Al<sub>2</sub>AsBeInSe<sub>4</sub> in P1, No. 1 by r2SCAN+rVV10 -> formation energy per atom -0.82 eV per atom
In2GaN3 in Pna21 by r²SCAN -> formation energy per atom -0.26 eV per atom
LuScMg4Rh4 in P4/mmm by r²SCAN -> formation energy per atom -0.68 eV per atom
As<sub>6</sub>Ca<sub>4</sub>Rh<sub>7</sub> in Im-3m, No. 229 by r²SCAN -> formation energy per atom -0.92 eV per atom
InZr in P4/mmm, No. 123 by r²SCAN -> formation energy per atom -0.43 eV per atom
Tl2LaHoO6 in Pc by r²SCAN -> formation energy per atom -2.25 eV per atom
Cu<sub>13</sub>O<sub>7</sub> in C2/m, No. 12 by r2SCAN+U+rVV10 -> formation energy per atom -0.56 eV per atom
Cs<sub>2</sub>F<sub>4</sub>Sr in I4/mmm, No. 139 by r²SCAN -> formation energy per atom -3.43 eV per atom
Al<sub>4</sub>S<sub>8</sub>Si in F-43m, No. 216 by r2SCAN+rVV10 -> formation energy per atom -1.05 eV per atom
NiPt in P6<sub>3</sub>/mmc, No. 194 by r²SCAN -> formation energy per atom -0.03 eV per atom [observed: NiPt (P4/mmm): formation enthalpy = -19 kJ/mol (298 K, calorimetry)]
As<sub>15</sub>B<sub>2</sub>Ge<sub>2</sub>In<sub>13</sub>S<sub>64</sub> in P1, No. 1 by r2SCAN+rVV10 -> formation energy per atom -0.28 eV per atom
Ru2GaAlGe in I4mm by r2SCAN-L -> formation energy per atom -0.41 eV per atom
Bi2O3 in C2 by HSE -> formation energy per atom -1.08 eV per atom [observed: Bi2O3 (monoclinic, P21/c): formation enthalpy = -574 kJ/mol (298 K)]
trimanganese silicide in P4<sub>2</sub>/n, No. 86 by r²SCAN -> formation energy per atom -0.20 eV per atom [observed: Mn3Si (Fm-3m): formation enthalpy = -137 kJ/mol (298 K)]
dysprosium oxide in C2/m, No. 12 by r²SCAN -> formation energy per atom -3.87 eV per atom [observed: Dy2O3 (Ia-3): formation enthalpy = -446 kcal/mol (298 K)]
spinel MgIn2O4 in Fd-3m by r²SCAN -> formation energy per atom -2.13 eV per atom
Ba<sub>2</sub>CsIr<sub>2</sub>Si<sub>7</sub> in Cmcm, No. 63 by GGA-PBEsol -> formation energy per atom -0.47 eV per atom
GeNaSe<sub>5</sub>Sr<sub>5</sub> in Cm, No. 8 by r²SCAN -> formation energy per atom -1.98 eV per atom
Au<sub>3</sub>C<sub>8</sub>Sb<sub>3</sub>Ta<sub>16</sub> in Imm2, No. 44 by r²SCAN -> formation energy per atom -0.53 eV per atom
CsHf<sub>8</sub>Nb<sub>8</sub>Sb<sub>9</sub>Si<sub>16</sub>Te<sub>7</sub> in P4mm, No. 99 by r2SCAN+rVV10 -> formation energy per atom -0.62 eV per atom
HfOSe in P2<sub>1</sub>3, No. 198 by r²SCAN -> formation energy per atom -2.61 eV per atom
LiO<sub>13</sub>Ta<sub>5</sub> in Pc, No. 7 by r²SCAN -> formation energy per atom -3.04 eV per atom
Hf<sub>3</sub>La<sub>2</sub>Mo<sub>11</sub>O<sub>144</sub>Y<sub>68</sub> in P-1, No. 2 by r²SCAN -> formation energy per atom -3.58 eV per atom
F<sub>2</sub>N<sub>4</sub>ScY<sub>4</sub> in P-3m1, No. 164 by r2SCAN+rVV10 -> formation energy per atom -2.58 eV per atom